Calculations on Ge3C2S2 [P3] (+3% biaxial strain in the (0001) plane) with GGA-PBEsol yield a volume of 19.9 Å³ per atom.

Calculations on hexagonal ordered Pt₂Ge₀.₇₅Si₀.₂₅ [P6̄m2] with MACE-MPA-0 (machine-learned potential) yield a volume of 15.9 Å³ per atom.

Calculations on orthorhombic Sb₂V₂P₃Cl₃ [Pmm2] (at p = 1 GPa) with GGA-PBEsol yield a volume of 21.0 Å³ per atom.

Calculations on monoclinic ordered LiTa₀.₅Nb₀.₅O₃ [C2/c] with DFT-LDA yield a volume of 11.4 Å³ per atom.

With PET-MAD-S 1.6 (machine-learned potential), we obtain for trigonal Ga₂InBN₄ [P3m1] a volume of 11.0 Å³ per atom.

Calculations on rhombohedral Ni₃Y₂AsCl [R3m] with GGA-PBE yield a volume of 18.0 Å³ per atom.

With GGA-PBEsol, we obtain for Li [Fm-3m] a volume of 19.7 Å³ per atom. Experimentally, it has a volume of 21.35 Å³/atom (diffraction).

With GFN1-xTB (tight binding), we obtain for tetragonal AlIn₂P₃ [I4̄m2] a volume of 24.6 Å³ per atom.

Calculations on rock-salt indium nitride with LAK yield a volume of 13.0 Å³ per atom. Experimentally, InN (P63mc) has a volume of 15.39 Å³/atom (diffraction).

With PET-MAD-S 1.6 (machine-learned potential), we obtain for trigonal Nb₂SrBa₃O₉ [P3̄m1] (under biaxial strain of +3% in the (0001) plane) a volume of 16.0 Å³ per atom. Measurements on unstrained Nb2SrBa3O9 (P63/mmc) find a volume of 16.33 Å³/atom (diffraction).

With SevenNet-0 (machine-learned potential), we obtain for B2 cobalt aluminide [Pm3̄m] (at p = 20 GPa) a volume of 10.7 Å³ per atom.

With PET-MAD-S 1.6 (machine-learned potential), we obtain for orthorhombic PbMg₃F₈ [Cmmm] a volume of 11.7 Å³ per atom.

Calculations on hexagonal Pb₂Os₃Y [P6/mmm] (at p = 3 GPa) with GGA-PBEsol yield a volume of 19.7 Å³ per atom.

Calculations on trigonal Al₃As₂Sb [P3m1] with GGA-PBEsol yield a volume of 25.0 Å³ per atom.

Calculations on rhombohedral AlInO₃ [R32] with GGA-PBE yield a volume of 10.9 Å³ per atom.

With PET-OMat-S (machine-learned potential), we obtain for trigonal TaAlC₂ [P3m1] a volume of 12.2 Å³ per atom.

With GGA-PBEsol, we obtain for rock-salt vanadium carbide (at p = 3 GPa) a volume of 8.7 Å³ per atom. Experiment gives VC (Fm-3m) at ambient pressure a volume of 9.14 Å³/atom (diffraction).

Calculations on orthorhombic Cu₅IrWTi₃ [Amm2] (at p = 8 GPa) with r2SCAN meta-GGA yield a volume of 13.2 Å³ per atom.

Calculations on monoclinic SnK₅As₃ [P2₁/c] with GGA-PBEsol yield a volume of 32.0 Å³ per atom. As measured, it has a volume of 32.29 Å³/atom (293 K, diffraction).

Calculations on trigonal NiPtFe [P3m1] with GGA-PBEsol yield a volume of 12.6 Å³ per atom.

With GGA-PBEsol, we obtain for rhombohedral ordered Cd₀.₅Zn₀.₅S [R3m] a volume of 21.9 Å³ per atom.

Calculations on orthorhombic PbCrO₄ [Cmmm] (under biaxial strain of +0.5% in the (001) plane) with SevenNet-l3i5 (machine-learned potential) yield a volume of 12.3 Å³ per atom. Measurements on unstrained PbCrO4 (P21/c) find a volume of 14.62 Å³/atom (diffraction).

With SevenNet-l3i5+D3(BJ) (machine-learned potential), we obtain for monoclinic Bi₅SbSe₄Te₅ [Cm] (under biaxial strain of -1.2% in the (001) plane) a volume of 30.7 Å³ per atom.

With MACE-MPA-0 (machine-learned potential), we obtain for monoclinic ordered Hf₀.₅Ti₀.₅IrSi₂ [Pm] (at p = 3 GPa) (remark: doubtful: it relaxed to a cell whose proportions differ from the given one's by over 8%) a volume of 14.5 Å³ per atom.

With GGA-PBE, we obtain for orthorhombic In₇Ir₂Fe [Fmm2] a volume of 21.6 Å³ per atom.

With PET-OMat-S (machine-learned potential), we obtain for zinc-blende aluminum antimonide a volume of 30.2 Å³ per atom. In experiments on it, the volume is 28.86 Å³/atom (diffraction).

Calculations on monoclinic Al₄Cu [C2/m] (at p = 10 GPa) with DFT-LDA yield a volume of 13.5 Å³ per atom.

Calculations on marcasite iron(II) disulfide [Pnnm] (-0.8% strain applied along the [001] axis) with DFT-LDA yield a volume of 12.7 Å³ per atom. Experiment gives unstrained FeS2 (Pnnm) a volume of 13.61 Å³/atom (diffraction).

With GGA-PBEsol, we obtain for GeSi2O6 [C2] (-1% biaxial strain in the (001) plane) a volume of 12.9 Å³ per atom.

With rev-vdW-DF2, we obtain for trigonal GeSi₅C₅Sn [P3m1] (under biaxial strain of -2.4% in the (0001) plane) a volume of 12.4 Å³ per atom.

Calculations on Zn5S2Se3 [I-4m2] with Stillinger-Weber (force field) yield a volume of 21.7 Å³ per atom.

Calculations on monoclinic Ge₃Sc₂Se₃Te₃ [C2/m] (+0.8% strain applied along the [001] axis) with GGA-PBE yield a volume of 26.3 Å³ per atom.